Computed values

SevenNet-l3i5 (machine-learned potential) run on Au6NbZn in P4/mmm finished: ΔHf = -0.03 eV atom⁻¹
r2SCAN+rVV10 run on Ge4Ni2Pt in R-3m finished: ΔHf = -0.28 eV atom⁻¹
rev-vdW-DF2 run on NbPdSe6Ta in Cm (remark: doubtful: it includes the strain energy of another functional's geometry) finished: ΔHf = -0.69 eV atom⁻¹
DFT (PBEsol) run on CoMn7 in R-3m finished: ΔHf = 0.08 eV atom⁻¹
vdW-DF3-opt1 run on Hf2N2Se in Immm finished: ΔHf = -1.81 eV atom⁻¹
PET-OMat-S (machine-learned potential) run on HfFeCoIn in F-43m finished: ΔHf = -0.18 eV atom⁻¹
DFT (r2SCAN) run on CdCl6Os in R-3 finished: ΔHf = -0.81 eV atom⁻¹
N12 run on mohite (dicopper tin trisulfide) (remark: doubtful: it includes the strain energy of another functional's geometry) finished: ΔHf = -0.30 eV atom⁻¹ [observed: formation enthalpy -263.8 kJ/mol (powder, measured enthalpy of 2CuS + SnS reaction)]
MACE-MPA-0 (machine-learned potential) run on LiSc2BiO6 in R3, R3 order with 12% unlike pairs finished: ΔHf = -2.45 eV atom⁻¹
DFT (PBEsol) run on AlBaFGe in P4/nmm finished: ΔHf = -1.75 eV atom⁻¹
DFT (PBEsol) run on B2MoV in Amm2 finished: ΔHf = -0.75 eV atom⁻¹
DFT (r2SCAN) run on AlAs5B2Ga2 in Imm2 finished: ΔHf = -0.21 eV atom⁻¹
hybrid DFT (HSE06) run on Ag2Al4CuIr in P3m1 (remark: doubtful: it includes the strain energy of another functional's geometry) finished: ΔHf = -0.33 eV atom⁻¹
AM05 run on BaSrScTiO6 in F-43m (remark: doubtful: it includes the strain energy of another functional's geometry) finished: ΔHf = -3.21 eV atom⁻¹
SCAN+rVV10 run on AgCuFe2O4 in P-6m2 (remark: doubtful: it includes the strain energy of another functional's geometry) finished: ΔHf = -1.22 eV atom⁻¹
DFT (PBEsol) run on Fe3Mn4Ni in Fmmm finished: ΔHf = 0.13 eV atom⁻¹
PET-MAD-S 1.6 (machine-learned potential) run on Ge2SnTe4 in C2/m finished: ΔHf = -0.05 eV atom⁻¹
DFT (LDA) run on Co2Ga2Sn in P-3m1 finished: ΔHf = -0.25 eV atom⁻¹
optB88-vdW run on ordered PbSe0.5Te0.5 in P3m1 finished: ΔHf = -0.33 eV atom⁻¹
BLYP run on Al5Co6Si in Cmmm (remark: doubtful: it includes the strain energy of another functional's geometry) finished: ΔHf = -0.51 eV atom⁻¹
DFT (PBEsol) run on As3AuCa2Cu4 in P-4m2 finished: ΔHf = -0.49 eV atom⁻¹
WC run on CdPb4Se2Te3 in R3m (remark: doubtful: it includes the strain energy of another functional's geometry) finished: ΔHf = -0.44 eV atom⁻¹
DFT (r2SCAN) run on BaLi2O4Sn in I-42m finished: ΔHf = -2.25 eV atom⁻¹
DFT (r2SCAN) run on C4SiV2Zr in P3m1 finished: ΔHf = -0.12 eV atom⁻¹
MS1 run on CFLaN2 in Cmcm (remark: doubtful: it includes the strain energy of another functional's geometry) finished: ΔHf = -1.72 eV atom⁻¹
rVV10 run on Bi4Br2CaO6 in I4/mmm finished: ΔHf = -1.63 eV atom⁻¹
SevenNet-0 (machine-learned potential) run on CuNb4RuW2 in R-3m finished: ΔHf = -0.03 eV atom⁻¹
r2SCAN+SOC run on AgAu2FrK2Sb2 in C2/m (remark: doubtful: it includes the strain energy of another functional's geometry) finished: ΔHf = -0.52 eV atom⁻¹
mBEEF run on MgCu4Sn-type MgNi4Y finished: ΔHf = -0.40 eV atom⁻¹
MACE-MPA-0 (machine-learned potential) run on VPd6Au2 in C2/m finished: ΔHf = -0.14 eV atom⁻¹
PET-OMat-S (machine-learned potential) run on AuMnS2 in P2/c finished: ΔHf = -0.38 eV atom⁻¹
RPA@r2SCAN run on Cu2Se2Sr in P-3m1 (remark: doubtful: it includes the strain energy of another functional's geometry) finished: ΔHf = -1.04 eV atom⁻¹